| Formula | Symmetry | System | experiment | Method | Remark | Result |
|---|---|---|---|---|---|---|
| Sc2Al3BN6 | P3m1 | at the lattice parameters of Ga2Al3BN6 | - | DFT-PBEsol | - | CBM effective mass 0.64 m_e |
| monoclinic HfO2 | P21/c | -4.5% biaxial strain in the (010) plane | - | WC | - | orientationally averaged effective hole mass (harmonic average) 1.013 m_e |
| Nb2SnO6 | P-3m1 | 4 GPa | - | GLLB-SC | doubtful | CBM effective mass 1.65 m_e |
| tungsten disulfide | P63/mmc | - | - | PET-OMAD-S+D3(BJ) (machine-learned potential) | - | minimum optical phonon frequency ω_min at the Γ point (imaginary modes negative) 33.97 1/cm |
| TiNbCl6 | Fm-3m | 2 GPa | - | DFT-PBE | - | D(E) averaged from about 0.2 eV below to about 0.2 eV above E_F 0.629 states/eV per atom |
| RhCu2Al6 | C2/m | at 15 GPa | - | DFT-PBE | - | cell parameter a 7.898 Å; lattice constant b 5.672 Å; c 6.346 Å; mass per unit volume 4.882 g/cm3; mean nearest-neighbour (NN) spacing 2.415 Å |
| ordered W0.5Mo0.5STe | - | sheet, biaxial strain ε_∥ = +1.2% | - | rev-vdW-DF2 | - | electron affinity (EA) 4.04 eV |
| ordered In0.25Ga0.25Al0.5N | P-42m | [110]–[001] shear strain: +2.25% | - | r²SCAN+D3(BJ) | without LO-TO splitting | top zone-centre optical mode 699 1/cm |
| TiSTe | - | sheet, biaxial strain ε_∥ = -2% | - | DFT-PBE | - | D(E) averaged from about 0.2 eV below to about 0.2 eV above E_F 0.465 states/eV per atom; strain energy 6.521 meV/atom; average in-plane stress σ_2D (+ tensile, − compressive) -1.457 N/m |
| hexagonal-diamond germanium | - | +1% [11-20] uniaxial strain | unstrained Ge (Fd-3m): volume = 22.64 Å³/atom (298 K, diffraction) | GFN1-xTB (tight binding) | - | volume per atom 24.4 Å^3/atom |
| kappa-alumina | - | - | Al2O3 (α (sapphire), R-3c): band gap = 8.8 eV | HSE06@PBE | - | calculated direct band gap 6.713 eV |
| NiCu2Al3 | Fmm2 | - | - | DFT-PBEsol | - | formation energy per atom -0.16 eV atom⁻¹ |